Computed values

| crystal | symmetry | method | result | observed |
|---|---|---|---|---|
| Nb | - | PBE | average volume per atom 18.2 A^3/atom | volume = 18.07 Å³/atom (diffraction) |
| AlBN2 | Pmc21 | PET-OMat-S (machine-learned potential) | average volume per atom 8.2 A^3/atom | - |
| c-BN | - | r²SCAN | theoretical energy band gap 5.01 eV | band gap = 6.4 eV (zincblende, 300 K, indirect) |
| Ag2S | Pn-3m | LAK | average volume per atom 27.8 A^3/atom | Ag2S (P21/c): volume = 18.93 Å³/atom (diffraction) |